AuMn3Ti2 (No. 194) | HSE06 hybrid DFT | volume 13.6 Å³/atom
SnMnTl2Te4 (No. 121), +2% isotropic strain within the (001) plane | GGA-PBEsol | volume 30.9 Å³/atom [lab value: unstrained SnMnTl2Te4 (I-42m): volume = 31.72 Å³/atom (175 K, diffraction)]
In5RhLu (No. 123) | GGA-PBEsol | volume 21.9 Å³/atom
V3Ca4O10 (No. 139) | SevenNet-0 (machine-learned potential) | volume 11.9 Å³/atom
AlB2 (No. 191), uniaxial strain ∥ [1-100]: -1% | MS1 | volume 8.6 Å³/atom
Ni6TiAs (No. 123) | r2SCAN meta-GGA | volume 11.3 Å³/atom
SrB2PtO6 (R-3) | DFT-LDA | volume 11.0 Å³/atom
Mo3Ti4 (No. 12), -3% isotropic strain within the (100) plane | EAM (force field) | volume 16.1 Å³/atom
VMgF5 (No. 15) | MACE-MPA-0 (machine-learned potential) | volume 12.6 Å³/atom
Al2Pt2Lu (No. 129), uniaxial strain ∥ [110]: -2% | PET-OMat-S (machine-learned potential) | volume 18.0 Å³/atom
Ga2In2BAs5 (No. 160), -1.5% isotropic strain within the (0001) plane | MACE-MPA-0 (machine-learned potential) | volume 23.7 Å³/atom
BAl2P2As (No. 156) | GGA-PBEsol | volume 18.2 Å³/atom
CdMg2ZnS4 (P3m1), P3m1 order with 20% unlike pairs | GGA-PBEsol | volume 22.2 Å³/atom
CdAu2GeSe2Te2 (No. 42) | r2SCAN meta-GGA | volume 28.8 Å³/atom
C8H6N2O2S4 (P-1) | HSE06+D3 | volume 12.8 Å³/atom [lab value: volume = 12.81 Å³/atom (298 K, diffraction)]
MgHg2S3 (Cc), -1.2% uniaxial strain along [010] | PBEsol+D3(BJ) | volume 23.8 Å³/atom